* β-MgMoO<sub>4</sub>: hybrid DFT (HSE06) calculated least direct gap 5.23 eV, calculated band gap with spin-orbit coupling 5.20 eV; vs observed: optical gap 4.97 eV (the energy at which the edge's Urbach tails converge, from 100 to 500 K, by optical absorption, on a single crystal)
* Li<sub>2</sub>ZrTeO<sub>6</sub> (space group R3, rhombohedral): hybrid DFT (HSE06) calculated least direct gap 5.22 eV, calculated band gap with spin-orbit coupling 4.87 eV, calculated least direct gap with spin-orbit coupling 5.22 eV; vs observed: band gap 4.08 eV
* wurtzite AlN (space group P63mc): GW (G0W0@r2SCAN) calculated least direct gap 6.36 eV, quasiparticle weight at valence top 0.80, quasiparticle weight at conduction bottom 0.83; vs observed: band gap 6.1 eV (wurtzite, single crystal, 1.7 K, optical reflectance plus estimated exciton binding energy)
* TeSe (space group P1, triclinic): GW (G0W0@r2SCAN) calculated least direct gap 1.02 eV, quasiparticle weight at valence top 0.74, quasiparticle weight at conduction bottom 0.75, calculated band gap with spin-orbit coupling 0.83 eV, calculated least direct gap with spin-orbit coupling 0.87 eV; vs observed: Se0.5Te0.5 (alloy, P3121): optical gap 0.75 eV (approximate, nominal composition, optical absorption)
* FrAgGeO<sub>3</sub> (space group C2/m, monoclinic): hybrid DFT (HSE06) calculated least direct gap 3.17 eV, calculated band gap with spin-orbit coupling 3.08 eV, calculated least direct gap with spin-orbit coupling 3.14 eV
* CrO(PO<sub>4</sub>) (space group Cc, monoclinic): hybrid DFT (HSE06) calculated least direct gap 3.49 eV
* La<sub>6</sub>CoGe<sub>2</sub>S<sub>14</sub> (space group P3, trigonal): hybrid DFT (HSE06) calculated least direct gap 2.85 eV
* C<sub>11</sub>H<sub>15</sub>ClN<sub>2</sub>O<sub>2</sub> (space group P2<sub>1</sub>/m, monoclinic): r2SCAN+rVV10 calculated least direct gap 1.85 eV